crystal, space group, system, theory, remark, ionization potential (IP) [eV], observed
rhombohedral Sc2SeTe2, R-3m, "2D sheet, 2 ML", optB86b-vdW, -, 5.32, -
hexagonal KCaCO3F(11-20) slab, P-6m2, 5.2 Å thick layer, HSE06@PBE, -, 6.98, -
ordered GeS0.5Se0.5, -, 2D sheet, r²SCAN, -, 4.41, -
NaCl-type SrSe(110) slab, -, 19.7 Å thick layer, GGA-PBEsol, -, 4.14, -
monoclinic Ga2Al2SiO8(001) slab, C2/m, 22.4 Å thick layer, GGA-PBEsol, -, 6.61, -
orthorhombic LaSeBr(010) slab, Pnma, 9.0 Å thick layer, HSE06@PBE, -, 6.87, -
zinc-blende ZnS, F-43m, "(110) surface, 13.3 Å film", PBE0@PBE, -, 7.25, "ionisation energy 7.5 eV ((110) face, photoemission)"
pyrite-type CdSe2(001) slab, -, 13.5 Å thick layer, GGA-PBEsol, -, 4.98, -
orthorhombic Zn3S2Se(100) slab, Imm2, 5.8 Å thick layer, PBE+D4, -, 5.87, -
delafossite CuYO2, R-3m, "(11-20) surface, 5.3 Å film", GGA-PBEsol, -, 3.50, -
monoclinic CaMgH4(001) slab, P2_1/m, 12.0 Å thick layer, GGA-PBEsol, -, 4.72, -
C, Fd-3m, "(111) surface, 10.3 Å film, hydrogen-capped", r2SCAN+D4, -, 3.63, -
Bi2Se3, -, 2D sheet, PBE+D4, -, 5.92, -
monoclinic SbBr3, C2/m, "2D sheet, 4 ML", PBE+D3, -, 6.51, -
orthorhombic HfO2(100) slab, Pca2_1, 7.8 Å thick layer, GGA-PBE, -, 7.04, -
MoW3S4Se4, -, sheet, GGA-PBE, doubtful, 5.84, -